crystal & space group & system & measured & method & remark & calculated lowest direct bandgap [eV] \\
\hline
scheelite-type NaIO₄ & - & - & - & r2SCAN, corrected for spin-orbit coupling & - & 2.69 \\
LiEuPSe₄ & Ama2 & - & band gap 2.0 eV & HSE06+D3 & - & 1.37 \\
Tl₃PS₄ & Pnma & geometry: r2SCAN-rVV10 & band gap 2.2 eV (from P K emission and absorption edges, error 0.3 eV, X-ray emission and absorption) & PBE0 & - & 3.29 \\
zinc-blende BeS & F4̄3m & r2SCAN-optimized structure & - & CAM-B3LYP & - & 9.91 \\
Na2SrGeS4 & R3c & on the r2SCAN structure & optical gap 3.8 eV (at an unstated temperature, from the absorption edge) & DD-RSH-CAM with spin-orbit coupling & - & 4.84 \\
CdIn₂S₄ & Fd3̄m & r2SCAN-optimized structure & smallest direct gap 2.62 eV (300 K, absorption) & G0W0@r2SCAN, plus r2SCAN's shift by spin-orbit coupling & - & 2.47 \\
RbCuZrSe3 & Cmcm & on the r2SCAN+rVV10 structure & band gap 0.95 eV (diffuse reflectance) & CAM-B3LYP & - & 3.52 \\
Zn₂P₂S₆ & C2/m & geometry: r2SCAN-rVV10 & - & an optimally tuned hybrid with spin-orbit coupling & - & 4.00 \\
Ba3MgTa2O9 & P-3m1 & - & - & revPBE+D3 & - & 3.61 \\
zinc-blende AlSb & - & geometry: r2SCAN-rVV10 & smallest direct gap 2.2 eV & PBE0 & - & 2.93 \\
skutterudite CoAs₃ & - & - & band gap 0.25 eV (skutterudite, approximate) & r2SCAN+D4 & - & 0.22 \\
Pb₂NbO₂(SeO₃)₂Cl & P2₁ & r2SCAN-optimized structure & - & CAM-B3LYP & - & 6.80 \\
MgAl₂O₄ spinel & - & - & - & r2SCANh & - & 7.18 \\
ZnCo2O4 & Fd-3m & on the r2SCAN+U structure & ZnCo2O4 (Fd-3m): band gap 1.3 eV (film, x-ray photoemission and absorption with optical spectroscopy) & HSE06 with spin-orbit coupling & - & 4.02 \\
rock-salt LaN & Fm3̄m & - & - & HSE06 & - & 0.73 \\
corundum-type Co₄Nb₂O₉ & - & - & - & HSE06+D3 & D3 may have made this false & 3.42 \\
sylvanite (AgAuTe₄) & - & - & - & HSE06, corrected for spin-orbit coupling & - & 0.87 \\
bixbyite Sc₂O₃ & - & r2SCAN-optimized structure & band gap 6.0 eV (cubic) & DD-RSH-CAM & - & 7.23 \\
Sr-åkermanite (Sr2MgSi2O7) & P-421m & on the r2SCAN structure & - & evGW0 & - & 8.41 \\
OsAl2 & I4/mmm & - & - & r2SCAN0 & - & 2.90 \\
PtAs₂ & Pa3̄ & - & - & PBE0 & - & 2.06 \\
kyawthuite (BiSbO4) & C2/c & - & - & optB86b-vdW & - & 2.72 \\
cubic RuSe₂ & - & - & - & PBE0 & - & 2.37 \\
NaSc(SeO₃)₂ & Pnma & r2SCAN-optimized structure & optical gap 5.5 eV (298 K, UV-vis diffuse reflectance) & GLLB-SC & - & 6.49 \\